## In5Te (Cm)
r2SCAN+rVV10 results
net magnetic moment μ: 0.00 μ_B/atom

## Ca(SCN)2 (C2/c)
DFT-r2SCAN results
average volume per atom: 17.3 Å3/atom
expt.: volume = 17.37 Å³/atom (diffraction)

## (017) La3Ni4Si4 surface (Immm), no spin
DFT-r2SCAN results
surface energy σ: 1.17 J/m^2

## (201) BHo4S3 surface (Cmmm)
DFT-r2SCAN results
surface energy σ: 0.86 J/m^2

## LuO8P2Y (I-4m2)
DFT-r2SCAN results
modulus of rigidity (G): 70.2 GPa
modulus of elasticity in tension: 183 GPa

## La12Ni6Ga (Im-3)
DFT-r2SCAN results
average volume per atom: 27.6 Å3/atom

## MnOs (Pm-3m)
DFT-r2SCAN results
bulk modulus: 260 GPa

## V2Cu3Sb4 (P63/mmc)
PBEsol+DMFT at 600 K with a fixed double counting, paramagnetic results
DMFT gap in the paramagnetic phase: 0.0 eV
DMFT mass enhancement: 1.40
electronic specific heat coefficient γ per formula unit from dynamical mean-field theory: 16.5 mJ/(mol K²)
equal-time local moment from DMFT: 2.013 μB
long-lived local magnetic moment (DMFT): 0.52 μB